Calculations on the (001) surface of LaCoAl4 (Pmma) (6.9 Å film) with DFT (PBEsol) yield an electron work function of 3.24 eV.
With PET-MAD-S 1.6+D3(BJ) (machine-learned potential), we obtain for fergusonite LaNbO$_4$ (0 1 0) (17.1 Å film) a surface energy σ of 1.18 J/m^2.
With PW91, we obtain for H2NiO2 (P-3m1) a net spin moment of 0.40 μ_B/atom.
With DFT (PBEsol), we obtain for cubic BaSnO$_3$ an a-axis length of 4.123 angstrom, a mass per unit volume of 7.202 g cm⁻³, a ⟨d$_{NN}$⟩ of 2.232 angstrom and a mean separation ⟨d⟩ between tin and its 6 closest neighbors of 2.062 angstrom. As measured, BaSnO3 (Pm-3m) has a = 4.117 Å (cubic) and a density of 7.24 g/cm³ (cubic, 298 K).
With DFT (PBEsol), we obtain for a Co-on-Cu substitution in CuAu-ordered CuInS$_2$ (P$\bar{4}$m2, tetragonal) (1 in 8) a total magnetic moment per cell of 2.074 μ_B and a largest on-site spin moment of 1.587 μ_B.
With MACE-MPA-0 (machine-learned potential), we obtain for ScTaGe4 (F222) a V/N of 16.9 Å^3/atom.
Calculations on a sheet of CaPb3I8 (P-3m1) (2 layers) with DFT (PBE) yield a CBM depth below vacuum of 3.67 eV.
With DFT-LDA, we obtain for a neutral Al vacancy in hcp Al (P63/mmc) (48-atom cell, from the pure elements) (remark: doubtful: it includes the strain energy of another functional's geometry) a formation enthalpy of 0.62 eV. In the lab, Al (Fm-3m) shows a vacancy formation energy of 0.67 eV (monovacancy).
With rSCAN, we obtain for PbSiC$_2$ (11$\bar{2}$0) (P3m1, trigonal) (5.1 Å film) a calculated band gap E$_g$ of 0.42 eV.
With DFT-LDA, we obtain for Sr$_2$Ca$_2$SiGe (1 0 0) (Pmn2$_1$, orthorhombic) (9.8 Å film) a CBM depth below vacuum of 2.87 eV.
Calculations on the (100) surface of ZrO2 (Pca21) (10.5 Å film) with DFT (PBE) yield a CBM depth below vacuum of 3.87 eV. Experiment gives ZrO2 (phase not stated) an electron affinity of 2.07 eV.
Calculations on P substituting for C (next to 3 Si and 1 Ti) in TiSiC2 (R3m) (3.85% P) with r2SCAN meta-GGA yield an a-axis length of 3.204 angstrom, a unit-cell edge length c of 16.16 angstrom, an avg. dopant–NN distance (4 neighbors) of 2.273 angstrom and a relative variation of the volume per atom of 2.132 %.
With DFT (PBEsol), we obtain for the (11-20) surface of Be3ZnS2Te2 (R3m) (9.6 Å film) a calculated minimum direct energy gap of 2.193 eV.
With DFT (PBEsol), we obtain for Ti (Fm-3m) an a-axis length of 4.056 angstrom, a mass per unit volume of 4.764 g cm⁻³, a ⟨d$_{NN}$⟩ of 2.868 angstrom and a shortest interatomic distance d$_{min}$ of 2.868 angstrom. Measurements on Ti (P63/mmc) find a density of 4.5 g/cm³ (wire). Measurements on Ti (fcc, Fm-3m) find a = 4.116 Å (film, nanostructure, nanocrystalline, ECR plasma sputtered on NaCl, X-ray and electron diffraction).
With mBJ, we obtain for 3C-SiC (F-43m) a calculated largest gap near E$_F$ of 2.344 eV and a calculated E$_{LUMO}$ − E$_{HOMO}$ of 2.344 eV. Measurements on SiC (F-43m) find a band gap of 2.4 eV (3C, 300 K).
With PBE+D3(BJ), we obtain for ordered InAs$_{0.25}$P$_{0.75}$ (P$\bar{4}$3m, cubic) an E$_{form}$ of -0.20 eV atom⁻¹.
Calculations on the (010) surface of Cd5HgS6 (Cm) (12.6 Å film) with Stillinger-Weber (force field) yield a surface energy σ of 0.92 J/m^2.
With rev-vdW-DF2, we obtain for a sheet of ZnCl2 (R-3m) (1 layer) an ionization potential of 7.96 eV.
Calculations on RePtS$_2$Te$_2$ (Imm2, orthorhombic) with DFT (PBE) yield a DOS near E$_F$ (about ±0.4 eV) of 0.464 states/eV per atom.
With SevenNet-l3i5 (machine-learned potential), we obtain for Ga$_2$AlInO$_6$ (R3, rhombohedral) a v$_t$ (polycrystal) of 3.748 km s⁻¹ and a Debye characteristic temperature from elastic data of 571.0 K.
With DFT (PBEsol), we obtain for GaAl$_4$P$_3$Sb$_2$ (11$\bar{2}$0) (R3m, rhombohedral) (4.1 Å film) an ionization potential of 5.51 eV.
With SevenNet-l3i5+D3(BJ) (machine-learned potential), we obtain for Ba2PCl (R-3m) an E$_{form}$ of -1.77 eV atom⁻¹.
Calculations on GaBP$_2$ (R3m, rhombohedral) with rSCAN yield a calculated largest gap near E$_F$ of 0.726 eV and a calculated E$_{LUMO}$ − E$_{HOMO}$ of 0.726 eV.
With DFT-LDA, we obtain for the (100) surface of Sc4O3Se2S (C2) (17.5 Å film) (remark: doubtful: it includes the strain energy of another functional's geometry) a surface energy σ of -0.03 J/m^2.
With DFT (PBEsol), we obtain for ordered Hf$_{0.5}$Ti$_{0.5}$N (1 0 0) (P4/nmm, tetragonal) (4.7 Å film) a DOS near E$_F$ (about ±0.2 eV) of 0.505 states/eV per atom.
Calculations on Ge$_2$SiN$_4$ (P2$_1$/m, monoclinic) with DFT-LDA yield an a-axis length of 7.834 angstrom, a b lattice parameter of 3.005 angstrom and a unit-cell edge length c of 7.865 angstrom.
Calculations on an atomically thin sheet of GeCrTe$_3$ (R$\bar{3}$, rhombohedral) (2 layers) with r²SCAN+D3(BJ) yield a net spin moment of 0.60 μ_B/atom.
With DFT (PBEsol), we obtain for ScTaO4 (Cmmm) an a-axis length of 6.660 angstrom, a b lattice parameter of 6.852 angstrom, a unit-cell edge length c of 3.112 angstrom, a mass per unit volume of 6.780 g cm⁻³, a ⟨d$_{NN}$⟩ of 1.997 angstrom and a mean separation ⟨d⟩ between tantalum and its 6 closest neighbors of 1.997 angstrom.
Calculations on a neutral As vacancy (next to 3 Al and 1 Ga) in CuPt-ordered GaAlAs2 (R3m) (64-atom cell, from the pure elements) with PBE+D4 (remark: doubtful: it includes the strain energy of another functional's geometry) yield a formation enthalpy of 4.06 eV.
Calculations on MnRuP2 (P21/m) with DFT (PBEsol) yield a V/N of 12.0 Å^3/atom.
With DFT (PBEsol), we obtain for alpha-PbF$_2$ (0 1 0) (5.8 Å film) a calculated minimum direct energy gap of 4.361 eV. Measurements on bulk PbF2 (Fm-3m) find a band gap of 5.84 eV (298 K, reflectance).
Calculations on Pd$_3$PtGe$_4$ (Pm, monoclinic) with DFT (PBEsol) yield a mass per unit volume of 10.50 g cm⁻³, a ⟨d$_{NN}$⟩ of 2.484 angstrom, an a-axis length of 5.720 angstrom, a b lattice parameter of 3.610 angstrom, a unit-cell edge length c of 6.167 angstrom and an angle β between the conventional lattice vectors a and c of 90.03 degrees.